DFT (PBE) gives ordered W0.5Mo0.5 (Cmme, #67) (+0.8% biaxial strain parallel to (001)) an electronic DOS in a window of about ±0.2 eV centered on the Fermi energy of 0.552 states/eV per atom.

PET-OMat-S (machine-learned potential) predicts that Cu3Al (P4/mmm, #123) (-3% [001] uniaxial strain) has a volume per atom of 12 A^3/atom.

WC predicts that Ta2NbC3 (Immm, #71) has an electronic DOS in a window of about ±0.2 eV centered on the Fermi energy of 0.323 states/eV per atom.

DFT (PBEsol) gives InSe (I4/mcm, #140) (same cell size and shape as InTe) (remark: without LO-TO splitting) a top zone-centre optical mode of 213 cm-1. As measured, unstrained InSe (gamma (layered), R3m) has a highest zone-centre phonon of 227 cm⁻¹ (Raman).

PET-OMAD-S (machine-learned potential) predicts that GeBi2Se2Te2 (I-4m2, #119) has a volume per atom of 30 A^3/atom.

GFN1-xTB (tight binding) gives hcp Cu (P63/mmc, #194) (+3% [11-20] uniaxial strain, lateral dimensions fixed) (remark: without LO-TO splitting) a top zone-centre optical mode of 140 cm-1.

DFT-LDA predicts that Mg3CTe (Pm-3m, #221) (remark: doubtful) has an ε_∞ (isotropic average) of 12.09.

DFT-LDA predicts that Ca2Cd3As3 (P4mm, #99) (remark: doubtful: it includes the strain energy of another functional's geometry) has an enthalpy of formation of -0.5 eV atom⁻¹.